DFT results

At the DFT (PBEsol) level, Fe2PbRu [Fm-3m, No. 225] shows a density of states within about 0.2 eV of the Fermi energy of 1.173 states/eV per atom, an average band velocity magnitude at EF of 2.865 10⁵ m/s, a spin polarization ratio near the Fermi energy of -49.38 % and a maximum spin magnetic moment on a single atom of 2.274 μB. At the DFT (PBEsol) level, Co5Ir3 [Fmm2, No. 42] ((100) biaxial strain, ε = -2.4%) (remark: doubtful) shows an E_strained − E_unstrained of 23.98 meV atom⁻¹. According to MACE-MPA-0 (machine-learned potential), Ag2MgO4Si [I-4, No. 82] has a formation energy from the elements of -1.88 eV/atom. At the DFT (PBEsol) level, Ce2CuS4 [I4/mmm, No. 139] (in the Gd2CuS4 lattice) shows a magnetization M of 0.22 Bohr magnetons per atom. At the DFT (LDA) level, Co2H6SnZr [Amm2, No. 38] (non-spin-polarized) (remark: doubtful: it includes the strain energy of another functional's geometry) shows a ΔE vs. the FM-initialized calculation of -2.27 meV per Co atom. At the DFT (LDA) level, barium titanate (BaTiO3) [Pm-3m, No. 221] (in the BaSnO3 lattice) shows a ν_VRH of 0.192, a longitudinal sound velocity vl (polycrystalline) of 6.374 km/s, a transverse elastic wave velocity in the polycrystal of 3.936 km/s and a Debye temperature from elastic constants of 540.5 K. When unstrained BaTiO3 (P4mm) is measured, the longitudinal speed of sound is 5.65 km/s (density 5.5 g/cm3) and the transverse speed of sound is 3.03 km/s (density 5.5 g/cm3). When unstrained BaTiO3 (tetragonal, P4mm) is measured, the Poisson's ratio is 0.332 (293 K, polycrystal average from single-crystal data). At the mBJ level, ScAlN2 [R-3m] shows a theoretical E_gap of 1.77 eV. According to DFT (LDA), MoSSe [P-6m2] (-2.25% biaxial strain in the (0001) plane, other dimensions held) has an average electron effective mass of 0.43 m_0. According to DFT (PBEsol), Cu2ZrSb2 [P-3m1] has a density of states within about 0.2 eV of the Fermi energy of 0.377 states/eV per atom. According to PBE+SOC, HgMg2O4Zn [P4mm, No. 99] (under +1.2% shear between [110] and [001]) has a theoretical E_gap of 0.00 eV. According to DFT (PBEsol), cubic Ba2BiO6Ta [Fm-3m, No. 225] ((110) biaxial strain, ε = +0.5%) has a volume of 15.9 Å³ per atom. At the DFT (PBE) level, Ge5Si9 [C2, No. 5] (+1.6% (001) biaxial strain, out-of-plane dimension fixed) shows an average electron effective mass of 0.28 m_0. At the DFT (PBEsol) level, Ga4Se3Te3 [Pm] shows a volume of 28.0 Å³ per atom. At the DFT (LDA) level, a freestanding sheet of Ga2Sb3ScTe9 (remark: doubtful) shows a vacuum work function of 5.33 eV. At the PBE+D3(BJ) level, Rb2FCl [P4/mmm] shows a volume of 31.1 Å³ per atom. According to PBE+rVV10L, TaN [P63/mmc] has a density of states within about 0.2 eV of the Fermi energy of 0.257 states/eV per atom. According to DFT (PBE), ordered Sc0.75Ga0.25N [R-3m, No. 166] (in the Sc3InN4 lattice) has a theoretical E_gap of 0.61 eV. At the DFT (LDA) level, ScZr2C3 [I4/mmm] (+4.5% biaxial strain in the (110) plane, other dimensions held) shows a density of states within about 0.2 eV of the Fermi energy of 0.354 states/eV per atom, an E_strained − E_unstrained of 73.65 meV atom⁻¹ and a half-trace of the in-plane stress tensor (compression negative) of 19.40 GPa. According to DFT (PBE), CoCu [P-6m2, No. 187] has an average band velocity magnitude at EF of 3.212 10⁵ m/s, a spin polarization ratio near the Fermi energy of -65.56 %, a shear modulus (VRH average) of 64.67 GPa, a Young's modulus (Voigt–Reuss–Hill average) of 171.8 GPa, an elastic modulus C11 of 295.3 GPa and an elastic modulus C12 of 151.4 GPa. At the DFT (PBEsol) level, wurtzite lithium fluoride (at 6 GPa) shows a volume of 8.7 Å³ per atom. In experiments on LiF (Fm-3m) at ambient pressure, the volume is 8.17 Å³/atom (diffraction). According to DFT (PBEsol), rutile GeO2 [P42/mnm] (+1% uniaxial strain along [001]) has an avg. transverse strain εT of -0.357 %. At the PBE+D3(BJ) level, WMo3S8 [P-6m2] (+1% biaxial strain in the (0001) plane) shows a volume of 17.6 Å³ per atom. At the revPBE level, a freestanding sheet of InSbSeTe2 (remark: doubtful) shows an ionization potential (IP) of 5.56 eV. At the DFT (r2SCAN) level, tetragonal CsO2 [I4/mmm] (at 4 GPa) shows a density of states within about 0.2 eV of the Fermi energy of 2.111 states/eV per atom and an average band velocity magnitude at EF of 1.093 10⁵ m/s.